According to HISS, double perovskite MoTiSr₂O₆ (Fm3̄m) has a mean density of states in a window of roughly ±0.2 eV centred on EF of 0.280 states/eV per atom, an elastic modulus C11 of 366.8 GPa, an elastic modulus C12 of 135.8 GPa and an elastic modulus C44 of -152.3 GPa.

According to r²SCAN, AuRhSe2 (P63/mmc) has an elastic modulus C33 of 277.5 GPa, an elastic modulus C44 of 12.63 GPa, a ν (Hill average) of 0.369, a polycrystalline longitudinal sound velocity of 3.894 km/s, an isotropic aggregate VS of 1.775 km/s and a Debye temperature from elastic wave velocities of 212.6 K.

At the r²SCAN level, AgCoTa (Cmcm) (-0.8% uniaxial deformation along [010]) shows a longest Ag bond length in the first coordination shell of 3.259 Å and a ⟨ε⊥⟩ of 0.190 %.

In experiments on Al3Zn3Hf2 (alloy, Pm-3m), the formation enthalpy is -360.8 kJ/mol (300 K, direct drop calorimetry). According to LDA, Al₃Zn₃Hf₂ (Pmmm) (remark: doubtful: it includes the strain energy of another functional's geometry) has a formation energy per atom of -0.40 eV per atom.

At the PET-OMAD-S+D3(BJ) (machine-learned potential) level, CaP4 (P21/c) shows a volume of 21.5 Å3/atom.

According to OFR2, CoIr₃ (I4/mmm) (-1% uniaxial deformation along [001]) has a mean density of states in a window of roughly ±0.2 eV centred on EF of 1.112 states/eV per atom, an average Fermi velocity of 4.334 10⁵ m/s, a spin polarization near the Fermi level of 1.69 % and a maximum local spin moment of 1.397 μ_B.

At the vdW-DF level, LaH₂Br (R3̄m) shows a mh* (harmonic average over directions) of 0.628 m0.

According to MEAM (force field), FeCr₃ (Pm3̄n) (remark: without LO-TO splitting) has an ω_max(Γ) of 387 cm-1.

At the GGA-PBEsol level, Mg3Y4Co2 (P2/m) (+1.5% uniaxial strain along [100]) shows a volume of 23.1 Å3/atom.

At the PET-OMat-S (machine-learned potential) level, Cu₂SnSeS₂ (C2/m) (remark: doubtful: it relaxed to a cell whose proportions differ from the given one's by over 8%; without LO-TO splitting) shows an ω_max(Γ) of 334 cm-1.

At the r²SCAN level, Zn₄HgMg₃Se₈ (P3m1) (-3% (0001) biaxial strain) shows a volume of 23.9 Å3/atom.

At the r²SCAN level, Hf6SnBi2 (P-62m) shows a unit-cell edge length a of 7.652 Å, a c-axis length of 4.045 Å, a ρ of 13.01 g/cc, a nearest-neighbor distance averaged over all atoms of 2.903 Å, a shortest bond length from Bi to its first coordination sphere of 2.924 Å and a longest Bi bond length in the first coordination shell of 3.094 Å.